Simulation summary

* Mo2V2S7Se (Pm): revPBE (remark: doubtful: it includes the strain energy of another functional's geometry) formation energy per atom -0.7 eV per atom
* Ge2Al2Te5 (P-3m1): RPBE (remark: doubtful: it includes the strain energy of another functional's geometry) formation energy per atom -0.2 eV per atom
* BiAlO3 (R3m): vdW-DF (remark: doubtful: it includes the strain energy of another functional's geometry) formation energy per atom -1.6 eV per atom
* Co2OF2 (C2/m): rev-vdW-DF2 formation energy per atom -1.1 eV per atom
* Y2O2Te (I4/mmm): DFT-PBE formation energy per atom -3.0 eV per atom
* ZrSiO4 (Cmmm): SevenNet-0 (machine-learned potential) formation energy per atom -2.8 eV per atom [experiment: ZrSiO4 (I41/amd): formation enthalpy -2024 kJ/mol (298 K, NIST-JANAF thermochemical tables)]
* rhombohedral AgBiSe2 (R-3m): DFT-PBEsol formation energy per atom -0.3 eV per atom [experiment: AgBiSe2 (P-3m1): formation enthalpy -94.1 kJ/mol (298 K, EMF)]
* In2ScAlO6 (P-6m2): DFT-PBE formation energy per atom -2.3 eV per atom
* Hg2SSe (P3m1): DFT-PBEsol formation energy per atom -0.2 eV per atom
* CdZn2Se2Te (Imm2): DFT-PBE (remark: doubtful: it includes the strain energy of another functional's geometry) formation energy per atom -0.3 eV per atom
* La2CuTiS6 (Fm-3m): DFT-PBE formation energy per atom -1.3 eV per atom
* PrCu3C2 (P6/mmm): PET-OMat-S (machine-learned potential) formation energy per atom 0.6 eV per atom
* In2GaSb2P (Cm): PET-MAD-S 1.6 (machine-learned potential) formation energy per atom -0.3 eV per atom
* TaSbSe5 (P2/m): MACE-MPA-0 (machine-learned potential) formation energy per atom -0.2 eV per atom
* BaCaPb2O6 (P4/mmm): DFT-PBE (remark: doubtful: it includes the strain energy of another functional's geometry) formation energy per atom -1.5 eV per atom
* VWO5 (I4mm): DFT (LDA) formation energy per atom -2.4 eV per atom
* BaCaZr2O6 (P4/mmm): DFT-PBE (remark: doubtful) formation energy per atom -3.2 eV per atom
* Al5Sb4As (R3m): PBE+D3(BJ) formation energy per atom -0.1 eV per atom
* YGdCuO4 (Cmcm): DFT-PBEsol formation energy per atom -2.7 eV per atom
* PbCdTe2 (C2/m): MACE-MPA-0 (machine-learned potential) formation energy per atom -0.4 eV per atom
* ZnSnN2 (R-3m): PET-OMAD-S+D3(BJ) (machine-learned potential) formation energy per atom 0.0 eV per atom
* TaWSe4 (P-3m1): r2SCAN+D3(BJ) formation energy per atom -0.8 eV per atom
* NbSiC2 (Ima2): DFT-PBE formation energy per atom 0.1 eV per atom
* Ni2InSn (Fm-3m): PET-OMat-S (machine-learned potential) formation energy per atom -0.1 eV per atom